Simulation summary

Formula & Symmetry & Method & Single-crystal elastic constant C33 [GPa] & Single-crystal elastic constant C44 [GPa] & Single-crystal elastic constant C66 [GPa] & experimental value \\
\hline
Zr2InC MAX phase & P63/mmc & HSE06 & 240 & 82.0 & 106 & - \\
crednerite CuMnO2 & - & BLYP & 299 & 32.5 & 35.1 & - \\
NaCl-type ytterbium monosulfide & - & optB88-vdW & 155 & 38.3 & 38.3 & - \\
skutterudite LaP12Ru4 & - & vdW-DF2 & 232 & 89.0 & 89.0 & - \\
tetragonal titanium beryllide & - & AM05 & 312 & 132 & 118 & - \\
thallium cadmium sulfate (Tl2Cd2(SO4)3) & P213 & optB86b-vdW & 65.4 & 19.4 & 19.4 & C44 = 19.5 GPa (I (cubic), single crystal, Brillouin scattering) \\
scheelite-type calcium molybdate & I41/a & revPBE & 94.1 & 25.8 & 30.5 & C33 = 126 GPa (single crystal, 293 K), C44 = 36.9 GPa (single crystal, 293 K), C66 = 45.1 GPa (single crystal) \\
matlockite-type strontium fluoride chloride & P4/nmm & HSEsol & 78.9 & 29.8 & 32.2 & C33 = 76.8 GPa (ultrasonic and Brillouin scattering), C44 = 28.7 GPa (ultrasonic and Brillouin scattering), C66 = 31.5 GPa (ultrasonic and Brillouin scattering) \\
potassium lead chloride (KPb2Cl5) & P21/c & BLYP & 21.2 & 4.9 & 5.3 & - \\
B2 cesium bromide & - & PBEsol & 31.2 & 8.4 & 8.4 & C44 = 7.5 GPa (CsCl type, single crystal, 298 K) \\
rocksalt strontium selenide & - & HSEsol & 109 & 22.9 & 22.9 & - \\
spinel ZnGa2O4 & Fd-3m & HSEsol & 289 & 124 & 124 & - \\
potassium magnesium carbonate (K2Mg(CO3)2) & R-3m & r²SCANh & 64.5 & 10.4 & 62.9 & - \\
γ′-Ni3Al & Pm-3m & rev-vdW-DF2 & 256 & 132 & 132 & C44 = 125 GPa (L1_2, single crystal, 298 K) \\
gadolinium orthoferrite (GdFeO3) & Pnma & revPBE+D3 & 257 & 78.5 & 102 & - \\
orthorhombic BeSiN2 & Pna21 & LDA & 539 & 160 & 188 & - \\
Ta4AlC3 (tantalum aluminum carbide) & P63/mmc & HSEsol & 472 & 157 & 184 & - \\
KTP-type rubidium titanyl phosphate & - & BLYP & 133 & 47.6 & 41.5 & - \\
BaZnF4 & Cmc21 & optB88-vdW & 78.9 & 17.7 & 28.3 & - \\
rutile-type zinc difluoride & - & r²SCAN+rVV10 & 210 & 38.5 & 89.2 & C33 = 192.2 GPa, C44 = 39.5 GPa, C66 = 80.7 GPa \\
ε-iron monosilicide & - & PBEsol & 422 & 166 & 166 & C44 = 125.2 GPa (single crystal, 300 K) \\
zirconium tin carbide MAX phase & - & r²SCANh & 243 & 99.2 & 85.7 & - \\
gallium antimonide (GaSb) & - & SCAN & 86.7 & 43.3 & 43.3 & C44 = 43.2 GPa (300 K) \\
Au-Ga compound AuGa2 & Fm-3m & revPBE+D3 & 100 & 22.4 & 22.4 & - \\